Computed values

Task: estimate the r²SCAN result for a neutral gold monovacancy (VAu) in AuPdZr$_{2}$ in P4/mmm (supercell size: 32 atoms, reference: pure elements).
Answer: defect formation energy 2.44 eV

Q: What does MS-PBEl give for a sheet of InBiS in C2/m (3 layers)?
A: The electron affinity is 3.73 eV.

Task: estimate the PBEsol result for a GaInS$_{2}$(100) slab in P2$_{1}$/m (film 12.7 angstroms in thickness).
Answer: ionisation energy 5.06 eV

Task: estimate the r²SCAN result for an In$_{2}$Au$_{3}$Pt(100) slab in C2/m (film 12.7 angstroms in thickness).
Answer: DOS near E$_{F}$ (about ±0.2 eV) 0.263 states/eV per atom

Q: What does SevenNet-l3i5 (machine-learned potential) give for a Co$_{2}$RhHf$_{3}$(100) slab in Cmmm (film 9.0 angstroms in thickness)?
A: The surface energy σ is 1.17 J/m^2.

Q: What does rev-vdW-DF2 give for a neutral C vacancy (site 2 of 2) in Zr5NbC6 in C2/m (36-atom cell, from the pure elements) (remark: doubtful: it includes the strain energy of another functional's geometry)?
A: The defect formation energy is 1.13 eV.

Q: What does r²SCAN give for cobalt substituting for platinum (CoPt) (12-fold site) in CuPt$_{3}$Sc$_{2}$Si$_{4}$ in P-4m2 (1 of 12 replaced)?
A: The unit-cell parameter a is 3.883 Å, the cell parameter along the c axis is 10.41 Å, the average distance from the dopant site to its 12 nearest neighbors is 2.688 Å and the relative change in volume per atom is -1.097 %.

Task: estimate the r²SCAN result for a neutral Ge vacancy in La2GeMoO8 in I-4 (48-atom cell, from the pure elements).
Answer: defect formation energy 11.44 eV

Q: What does HSE06 give for tetradymite-type Sb$_{2}$SeTe$_{2}$ in R-3m?
A: The calculated widest gap in the density of states around E$_{F}$ is 0.469 eV and the calculated highest occupied to lowest unoccupied eigenvalue gap is 0.469 eV.
As measured, it has a band gap of 0.34 eV (296 K, optical transmission).

Task: estimate the TM result for InSbO$_{2}$ in R-3m (remark: doubtful).
Answer: DOS near E$_{F}$ (about ±0.4 eV) 0.169 states/eV per atom

Task: estimate the MVS result for a Ru$_{4}$WV$_{5}$(101) slab in P4/mmm (film 11.7 angstroms in thickness).
Answer: calculated bandgap energy 0.00 eV

Q: What does PBEsol give for a (111)-oriented film of In$_{3}$Yb (≈8-Å-thick layer)?
A: The unit-cell parameter a is 6.444 Å, the average nearest-neighbor distance ⟨d$_{NN}$⟩ is 3.203 Å and the distance between the outermost atomic planes is 5.393 Å.